We ran DFT (r2SCAN) on cobalt aluminum germanide (Co₂AlGe₂) (space group P3̄m1, #164) (+1% equibiaxial strain in (0001)) (remark: without LO-TO splitting) and found that its maximum zone-center phonon frequency (no LO-TO splitting) is 346 cm^-1.
When ordered In₀.₅Ga₀.₅S₀.₂₅Te₀.₇₅ (space group P3m1, #156) is calculated with rVV10 (remark: without LO-TO splitting), the maximum zone-center phonon frequency (no LO-TO splitting) is 264 cm^-1.
We ran DFT (LDA) on CdSiBi₂ (space group I4̄2d, #122) ([100] axis strained uniaxially by -2%) (remark: without LO-TO splitting) and found that its maximum zone-center phonon frequency (no LO-TO splitting) is 307 cm^-1.
When bixbyite-type Al₂O₃ is calculated with DFT (r2SCAN) (remark: without LO-TO splitting), the maximum zone-center phonon frequency (no LO-TO splitting) is 824 cm^-1. Experimentally, Al2O3 (corundum, R-3c) has a highest zone-centre phonon of 751 cm⁻¹ (ceramic, Raman backscattering).
When cadmium platinum tin oxide (CdPtSn₂O₆) (space group Cmmm, #65) ([001] axis strained uniaxially by +0.75%) is calculated with DFT (r2SCAN) (remark: without LO-TO splitting), the maximum zone-center phonon frequency (no LO-TO splitting) is 725 cm^-1.
We ran r2SCAN+D3(BJ) on hafnium tin selenide (HfSn₂Se₆) (space group P3̄m1, #164) (remark: without LO-TO splitting) and found that its maximum zone-center phonon frequency (no LO-TO splitting) is 264 cm^-1.
When Ni3PdC (space group Pm-3m) is calculated with HISS (remark: without LO-TO splitting), the maximum zone-center phonon frequency (no LO-TO splitting) is 298 cm^-1.
When the Ti-Ru-Rh-Al compound TiRu₂RhAl₂ (space group Cmmm, #65) ([010] axis strained uniaxially by +1.2%) is calculated with DFT (r2SCAN) (remark: without LO-TO splitting), the maximum zone-center phonon frequency (no LO-TO splitting) is 337 cm^-1.
We ran MACE-MPA-0 (machine-learned potential) on Li2BaCaAs2 (space group P-3m1) (remark: without LO-TO splitting) and found that its maximum zone-center phonon frequency (no LO-TO splitting) is 364 cm^-1.
When ordered BiSeI₀.₅Br₀.₅ (space group Pm, #6) ([001] axis strained uniaxially by +2.4%) is calculated with DFT (LDA) (remark: without LO-TO splitting), the maximum zone-center phonon frequency (no LO-TO splitting) is 178 cm^-1.
We ran DFT-PBEsol on Cd₃SnS₃Te (space group R3m, #160) (remark: without LO-TO splitting) and found that its maximum zone-center phonon frequency (no LO-TO splitting) is 267 cm^-1.
When GaB₃N₃P (space group R3m, #160) is calculated with DFT (r2SCAN) (remark: without LO-TO splitting), the maximum zone-center phonon frequency (no LO-TO splitting) is 1183 cm^-1.
When potassium rhodium selenide (KRhSe₂) (space group R3m, #160) is calculated with rev-vdW-DF2 (remark: without LO-TO splitting), the maximum zone-center phonon frequency (no LO-TO splitting) is 227 cm^-1.
When TlInZnSiTe₄ (space group I222, #23) ([100] axis strained uniaxially by +1%) is calculated with DFT-PBEsol (remark: without LO-TO splitting), the maximum zone-center phonon frequency (no LO-TO splitting) is 331 cm^-1.
When Ga₂AlBP₄ (space group P4̄2m, #111) (lattice parameters set to Ga₂AlBAs₄ values) is calculated with hybrid DFT (HSE06) (remark: without LO-TO splitting), the maximum zone-center phonon frequency (no LO-TO splitting) is 507 cm^-1.
When vacancy-ordered double perovskite Cs₂SnBr₆ is calculated with N12 (remark: without LO-TO splitting), the maximum zone-center phonon frequency (no LO-TO splitting) is 201 cm^-1. Experimentally, it has a highest zone-centre phonon of 222 cm⁻¹ (298 K, nu3 (t1u) mode).
When SrPbTeO6 (space group P312) is calculated with DFT-PBEsol (remark: without LO-TO splitting), the maximum zone-center phonon frequency (no LO-TO splitting) is 650 cm^-1.
When YZnPS (space group R3̄m, #166) is calculated with rVV10 (remark: without LO-TO splitting), the maximum zone-center phonon frequency (no LO-TO splitting) is 290 cm^-1.
We ran DFT (r2SCAN) on gadolinium scandium oxide (Gd₃ScO) (space group Pm3̄m, #221) (remark: not the ground state; without LO-TO splitting) and found that its maximum zone-center phonon frequency (no LO-TO splitting) is 264 cm^-1.
When BaY (space group Cmmm) is calculated with DFT (r2SCAN) (remark: without LO-TO splitting), the maximum zone-center phonon frequency (no LO-TO splitting) is 96 cm^-1.
We ran HSE12s on barium lutetium oxide (BaLu₂O₄) (space group Cmcm, #63) (remark: without LO-TO splitting) and found that its maximum zone-center phonon frequency (no LO-TO splitting) is 609 cm^-1.
We ran hybrid DFT (HSE06) on MgAg₂SiTe₄ (space group I4̄2m, #121) (-2% equibiaxial strain in (100)) (remark: without LO-TO splitting) and found that its maximum zone-center phonon frequency (no LO-TO splitting) is 364 cm^-1.
When the Ca-Cu-Sn compound CaCu₂Sn₂ (space group C2/m, #12) (uniaxially strained by -1.5% along [001], zero transverse strain) is calculated with hybrid DFT (HSE06) (remark: without LO-TO splitting), the maximum zone-center phonon frequency (no LO-TO splitting) is 223 cm^-1.
When SrCaHgP2 (space group Cmc21) is calculated with DFT-PBEsol (remark: without LO-TO splitting), the maximum zone-center phonon frequency (no LO-TO splitting) is 281 cm^-1.
We ran DFT (r2SCAN) on HgBe₃S₂Se₂ (space group Pmm2, #25) (remark: without LO-TO splitting) and found that its maximum zone-center phonon frequency (no LO-TO splitting) is 597 cm^-1.
When Cd₆S₃Se₂Te (space group P31m, #157) is calculated with Stillinger-Weber (force field) (remark: without LO-TO splitting), the maximum zone-center phonon frequency (no LO-TO splitting) is 358 cm^-1.
We ran DFT (r2SCAN) on CoSn2 (space group I4/mcm) (+1.5% uniaxial strain along [110]) (remark: without LO-TO splitting) and found that its maximum zone-center phonon frequency (no LO-TO splitting) is 224 cm^-1.
We ran r2SCAN+D3(BJ) on Mg₂Al₂S₂Se₃ (space group P3̄m1, #164) ([11̄00] axis strained uniaxially by -3%) (remark: without LO-TO splitting) and found that its maximum zone-center phonon frequency (no LO-TO splitting) is 587 cm^-1.
When FeMnO3 (space group R-3) is calculated with DFT (r2SCAN) (remark: without LO-TO splitting), the maximum zone-center phonon frequency (no LO-TO splitting) is 592 cm^-1.
When ordered Zr₀.₅Ti₀.₅S₃ (space group Pm, #6) (applied [010]–[001] shear of +5.4%) is calculated with PET-OMat-S+D3(BJ) (machine-learned potential) (remark: without LO-TO splitting), the maximum zone-center phonon frequency (no LO-TO splitting) is 549 cm^-1.
We ran PET-OMat-S (machine-learned potential) on V₄SiC₂S (space group P6̄m2, #187) (remark: without LO-TO splitting) and found that its maximum zone-center phonon frequency (no LO-TO splitting) is 657 cm^-1.
We ran DFT (r2SCAN) on Be2CdZn2S5 (space group R3m) (remark: without LO-TO splitting) and found that its maximum zone-center phonon frequency (no LO-TO splitting) is 632 cm^-1.